DFT results

r2SCAN gives copper aluminum telluride (CuAlTe2) (Pmn2_1, #31) a computed min. direct gap of 0.540 eV. In the lab, CuAlTe2 (I-42d) shows a band gap of 2.06 eV.
GW (G0W0 from r²SCAN) predicts that Sc4SSeTe4 (Cm, #8) has a computed band gap Eg of 1.61 eV.
CHGNet 0.3.0 (machine-learned potential) predicts that VCo (Pm-3m, #221) has an average volume per atom of 12.2 Å³ per atom.
r²SCAN+D3(BJ) gives C4H5N3O2 (P1) (at 4.5 GPa) a unit-cell edge length a of 3.453 Å, a unit cell dimension b of 5.379 Å, a c-axis length of 6.075 Å, a calculated density of 1.927 g/cm3, an average nearest-neighbor distance of 1.168 Å and a d_min(H–first shell) of 1.075 Å. Experimentally, C4H5N3O2 (P1) has a = 3.898, b = 5.723, c = 6.267 Å (single crystal, 104.8 K, single-crystal X-ray diffraction, on the paper's own axes).
PBEsol+DMFT gives molybdenum diphosphide (MoP2) (Cmc2_1, #36) (at 12 GPa) a computed band gap Eg of 0.00 eV. When MoP2 (orthorhombic Cmc21) at ambient pressure is measured, the band gap is 0 eV (metallic, no gap).
SOGGA predicts that C16H12N8Se2 (P-1, #2) (at 1.5 GPa) (remark: doubtful) has a direction-averaged hole mass mh (harmonic mean) of 2.920 m0.
SevenNet-0+D3(BJ) (machine-learned potential) predicts that C4H6I2N2Zn (Cmcm, #63) (at 2 GPa) (remark: without LO-TO splitting) has an ω_max(Γ) of 3222 cm-1.
SCAN predicts that ScBN2 (R3m, #160) has an electron band mass of 1.38 m0.
r²SCAN+rVV10 gives BiCr2Te6 (P-31m, #162) a magnetization M of 0.54 μB/atom.
PET-OMat-S (machine-learned potential) predicts that ZnRu4Nb3 (R-3m, #166) has a G_Hill of 70.73 GPa, a modulus of elasticity (Hill average) of 191.1 GPa, a C11 of 319.8 GPa, a C12 of 161.7 GPa, a C13 of 157.4 GPa and a C33 of 331.2 GPa.
SevenNet-l3i5 (machine-learned potential) gives Lu2NO (Imma, #74) a G_Hill of 95.10 GPa, a modulus of elasticity (Hill average) of 241.8 GPa, a largest normal-mode wavenumber at the simulation cell's Brillouin-zone center of 456.1 cm-1, an energy relative to the R-3m ordering of 15.79 meV per atom, a Poisson's ratio (Voigt–Reuss–Hill average) of 0.271 and a longitudinal wave velocity of the polycrystalline aggregate of 4.986 km/s.
r²SCAN+rVV10 gives Zn2Sn2SeTe3 (P3m1, #156) an E_form of -0.25 eV atom⁻¹.